Simulation summary

## Nb2Re2S5Te3 in P3m1, +2% biaxial strain in the (0001) plane
DFT (LDA) results
density of states within about 0.4 eV of the Fermi energy: 0.740 states/eV per atom

## Hg3STe3Zn in R3m, No. 160
SevenNet-0 (machine-learned potential) results
average volume per atom: 32.5 A^3/atom

## AuBa2IO2 in R-3m, No. 166
DFT (LDA) results
formation energy from the elements: -2.23 eV/atom

## Hf4MgN5 in Immm, No. 71
PET-MAD-S 1.6 (machine-learned potential) results
bulk modulus B0: 230 GPa

## Cu4NiPt2Rh in I4/mmm, No. 139
PBEsol+SOC results
density of states within about 0.2 eV of the Fermi energy: 1.370 states/eV per atom

## GeMg6O8 in Fm-3m, No. 225, +0.8% biaxial strain in the (001) plane
DFT-r2SCAN results
remark: doubtful
directionally averaged hole effective mass (harmonic mean): 1.218 m₀

## tantalum disilicide in Cmcm, No. 63
HSE12s+SOC results
average volume per atom: 14.8 A^3/atom
lab value: TaSi2 (P6422): volume = 14.47 Å³/atom (diffraction)

## Hg5Mg2S5Se2 in Cm, No. 8
DFT-r2SCAN results
theoretical density: 6.252 g/cc
mean nearest-neighbor separation: 2.527 Å
cell parameter a: 13.86 Å
lattice parameter b: 4.203 Å
unit cell dimension c: 12.54 Å
angle between the a and c axes of the conventional cell: 95.31 °